Simulation summary

compound  symmetry  case  experimental value  functional  remark  theoretical band gap [eV]
C$_5$N$_4$  R3c, No. 161  +2% isotropic strain within the (11-20) plane  -  rev-vdW-DF2  -  5.69
CoCuAuNi$_2$  P4mm, No. 99  +0.8% isotropic strain within the (001) plane  -  HSE06 hybrid DFT  -  0.00
Sr$_3$AsClBr$_2$  P4/mmm, No. 123  +1% isotropic strain within the (001) plane  -  HSE06 hybrid DFT  -  2.35
ordered Ta$_{0.5}$Nb$_{0.5}$As  Imm2, No. 44  -2.4% isotropic strain within the (001) plane  -  HSE06 hybrid DFT  -  0.00
VClBr$_3$  Pmn2$_1$, No. 31  0.5 GPa  -  DFT-LDA  -  0.00
TaNi$_6$Cd  P4/mmm, No. 123  -3% isotropic strain within the (001) plane  -  HSE06 hybrid DFT  -  0.00
MgAg$_5$  P-62m, No. 189  -  -  HSE12  -  0.00
W2Mo2Se3Te5  P3m1  -1.5% biaxial strain in the (0001) plane  -  HSE06@PBE  -  1.08
CrIrPd6  P4/mmm  -  -  optB88-vdW  doubtful  0.00
ordered ScBiTe$_{0.5}$Se$_{0.5}$  P4mm, No. 99  +2% isotropic strain within the (100) plane  -  r2SCAN+rVV10  -  0.00
SrHfP$_2$O$_8$  P-3, No. 147  -  -  MGGAC  -  5.18
NbS2  R-3m  -  NbS2 (phase not stated): band gap 0 eV (a metal, no gap)  rev-vdW-DF2  -  0.00
C3F6  P-1  at 2 GPa  -  DD-r2SCANH  -  9.62
Co$_3$Al$_2$Si  P4/mmm, No. 123  (110)-layered antiferromagnetic order  -  r2SCAN meta-GGA  -  0.00
PdPtB  P2/m  +2.25% biaxial strain in the (001) plane, other dimensions held  -  OFR2  -  0.00
CdGd$_3$O  R-3m, No. 166  -  -  HISS  -  0.00
Ti3PtS8  R-3m  +1.5% biaxial strain in the (0001) plane  -  HSE06+D3  -  0.95
9R-BaSiO$_3$  -  -1.5% isotropic strain within the (0001) plane  -  HSE03  -  5.54
Hf$_4$MgN$_2$Te  P-6m2, No. 187  -  -  DFT-LDA  -  0.00
KH$_2$PO$_3$S  Cm, No. 8  -  -  MS2  -  5.34
Ag$_{12}$CuAu  Cmmm, No. 65  -  -  GGA-PBEsol  -  0.00
Ge9Sn  I-4  -1.6% biaxial strain in the (001) plane  Ge0.9Sn0.1 (alloy, Fd-3m): smallest direct gap 0.53 eV (film, 59 nm, 82 K, photovoltage spectroscopy)  HSE06 hybrid DFT  -  0.68
ordered CsMg$_{0.5}$Cd$_{0.5}$AgS$_2$  C222, No. 21  -  -  r2SCAN meta-GGA  -  2.68
ordered CoPdSb$_{0.5}$As$_{0.5}$  P4mm, No. 99  -  -  HSE06 hybrid DFT  -  0.00